DFT results

Q: What does DFT-PBE give for cubic CaTiO3 [Pm-3m] (at 3 GPa)?
A: The electron effective mass m* is 0.54 m_0.

Task: estimate the PET-OMAD-S (machine-learned potential) result for PbSi₂N₄ [Cc, No. 9].
Answer: bulk modulus 191 GPa

Task: estimate the rev-vdW-DF2 result for LaTiAl₄ [P6/mmm, No. 191] ([112̄0] axis strained by +4.5%, remaining dimensions unchanged).
Answer: computed Eg 0.00 eV

Q: What does DFT-PBEsol give for TiHfCN [P4/mmm, No. 123] (+2% (001) biaxial strain)?
A: The density of states within about 0.2 eV of the Fermi energy is 0.316 states/eV per atom and the mean carrier speed at the Fermi energy is 6.349 10⁵ m/s.

Task: estimate the DFT-PBEsol result for TaAl₅ [R3̄c, No. 167] (uniaxially strained by +2.25% along [0001]).
Answer: mean atomic volume 16.1 Å³ per atom

Task: estimate the HSE06@PBE result for WGeO4 [Pnna] (+1% biaxial strain in the (010) plane).
Answer: computed minimum direct band gap 2.530 eV

Task: estimate the vdW-DF-cx result for hexagonal Ni₂In (under an applied pressure of 1.5 GPa) (remark: doubtful: the average over energy may be far from the value at the Fermi level itself, and can even change the other way).
Answer: density of states within about 0.2 eV of the Fermi energy 0.687 states/eV per atom

Task: estimate the MACE-MPA-0 (machine-learned potential) result for ordered Ge₀.₅Si₀.₅O₂ [C2, No. 5] (C2 ordered phase, 38% dissimilar pairs).
Answer: relative energy vs. the C2 ordering with 75% heteroatomic pairs -9.504 meV per atom

Task: estimate the DFT-r2SCAN result for A15 Cr3Pt [Pm-3n] (started as P42/mmc).
Answer: formation energy 0.22 eV per atom

Task: estimate the GW (G0W0@PBE) result for ordered Cd₀.₅Zn₀.₅SiO₃ [R3, No. 146].
Answer: computed Eg 4.96 eV

Q: What does rSCAN give for rock-salt tungsten mononitride?
A: The mean atomic volume is 10.1 Å³ per atom.
In experiments on WN (P-6m2), the volume is 10.23 Å³/atom (diffraction).

Task: estimate the revPBE result for Hg₂AsCl [R3m, No. 160].
Answer: density of states within about 0.2 eV of the Fermi energy 0.163 states/eV per atom